Calculated properties

Compound  Symmetry  System  Theory  Remark  K$_0$ [GPa]  experiment
ordered In$_{0.5}$Ga$_{0.5}$As$_{0.75}$Sb$_{0.25}$  R3m  -  SevenNet-l3i5 (machine-learned potential)  -  47  -
sodium tin oxide (Na$_2$Sn$_2$O$_3$)  R$\bar{3}$m  -  PBE  -  36  -
palladium  -  -  vdW-DF  -  130  bulk modulus = 181 GPa (fcc, 298 K)
Ti4VCN4  R3m  -  SevenNet-l3i5 (machine-learned potential)  -  279  -
ordered W$_{0.5}$Mo$_{0.5}$STe  P$\bar{6}$m2  -  LDA  -  54  -
indium aluminum phosphide (InAl$_2$P$_3$)  I$\bar{4}$m2  -  PET-MAD-S 1.6+D3(BJ) (machine-learned potential)  -  77  -
nickel  -  -  LDA  -  258  bulk modulus = 186 GPa
Pt  Fm-3m  -  revTPSS  -  291  bulk modulus = 280.1 GPa (single crystal, adiabatic)
PbSi$_4$C$_5$  P3m1  -  PET-OMat-S (machine-learned potential)  -  168  -
TaNb  Cmmm  on the lattice of TaMo  PBEsol  -  254  -
Al4P3As  P-4m2  -  GFN1-xTB (tight binding)  -  69  -
intermetallic Pd$_2$Ni$_3$  R$\bar{3}$m  -  MACE-MPA-0 (machine-learned potential)  -  185  -
cadmium cobalt oxide (CdCoO$_2$)  P$\bar{4}$m2  -  PET-OMat-S (machine-learned potential)  not the ground state  109  -
Pb$_4$C$_3$Ge  P$\bar{4}$3m  -  SevenNet-0 (machine-learned potential)  -  69  -
magnesium hafnate  Cm  -  SevenNet-l3i5 (machine-learned potential)  -  164  -
Zr$_2$CN  P4/mmm  -  PET-OMat-S (machine-learned potential)  -  231  -
intermetallic NiFe$_2$  Fm$\bar{3}$m  -  MACE-MPA-0 (machine-learned potential)  -  119  NiFe2 (alloy, Fm-3m): bulk modulus = 101.6 GPa (298 K, adiabatic)
indium aluminum sulfide (InAlS$_3$)  R32  -  LDA  -  96  -
intermetallic AuIn$_4$  C2/m  -  PET-OMat-S (machine-learned potential)  -  36  -
SiSn  F-43m  -  PBE  -  56  -
InBPAs  Pmm2  -  PBEsol  -  90  -
ordered AlAs$_{0.5}$Sb$_{0.5}$  F$\bar{4}$3m  -  MACE-MPA-0 (machine-learned potential)  -  61  -
intermetallic PtAu  R$\bar{3}$m  -  MACE-MPA-0 (machine-learned potential)  -  200  -
Al3AsSb2  P3m1  -  PBEsol+D3  -  61  -